DFT results

Within MACE-MPA-0 (machine-learned potential), cubic double perovskite strontium aluminum niobate (+0.5% (110) biaxial strain) is found to have a volume of 12.3 A^3/atom. Within rVV10, I6Li2Te (#162) is found to have an elastic stiffness constant C13 of 8.07 GPa, an elastic stiffness constant C33 of 24.44 GPa, an elastic stiffness constant C44 of 4.75 GPa and a Poisson's ratio νH in the Hill approximation of 0.288. Within PET-OMAD-S (machine-learned potential), alpha-quartz silicon dioxide (#154) (at 4.5 GPa) is found to have an elastic stiffness constant C44 of 55.79 GPa, a Poisson's ratio νH in the Hill approximation of 0.204, a vL (polycrystal) of 6.125 km/s, a polycrystalline transverse sound velocity of 3.734 km/s and a Debye temperature from elastic constants of 543.1 K. As measured, SiO2 (P3121) at ambient pressure has a transverse speed of sound of 4.05 km/s (Voigt-Reuss-Hill average of measured elastic constants). As measured, SiO2 (quartz, P3121) at ambient pressure has a C44 of 57.94 GPa (single crystal, constant electric field), a longitudinal speed of sound of 5900 m/s and a Debye temperature of 586 K (single crystal). As measured, SiO2 (trigonal, P3121) at ambient pressure has a Poisson's ratio of 0.082 (polycrystal, 293 K). tetragonal Ge3Ru2 (-1.5% (001) biaxial strain) was studied in DFT-r2SCAN, where its volume equals 15.0 A^3/atom. As measured, unstrained Ge3Ru2 (P-4c2) has a volume of 14.76 Å³/atom (diffraction). Within DFT-PBEsol, AuHfPd2 (#139) (remark: without LO-TO splitting) is found to have a highest-frequency Γ mode without LO–TO splitting of 182 cm-1. Within HSE06+D3(BJ), CuGaSTe (#164) is found to have an electronic density of states near the Fermi level (within about 0.2 eV) of 0.544 states/eV per atom. Ba2BiCd6Sb (#38) was studied in DFT-PBEsol, where its formation enthalpy equals -0.43 eV per atom. Within DFT-HSE06, PdZn7 (Fm-3m) is found to have an electronic density of states near the Fermi level (within about 0.2 eV) of 0.185 states/eV per atom. CsKMgSe2 (#119) was studied in DFT-PBEsol, where its conduction-band effective mass equals 0.23 m₀. Within r²SCAN+rVV10+SOC, Cd2MgTe4Zn (#160) is found to have a conduction-band effective mass of 0.11 m₀. Within r²SCAN+rVV10, SnSe2 (R-3m) (at 6 GPa) is found to have a change in cell volume of -12.68 %. BiCaLi (#139) was studied in DFT-PBEsol, where its electronic density of states near the Fermi level (within about 0.2 eV) equals 0.303 states/eV per atom, its Hill shear modulus equals 19.45 GPa, its aggregate Young's modulus Y (VRH) equals 48.76 GPa, its elastic stiffness constant C11 equals 61.08 GPa, its elastic stiffness constant C12 equals 29.27 GPa and its elastic stiffness constant C13 equals 11.49 GPa.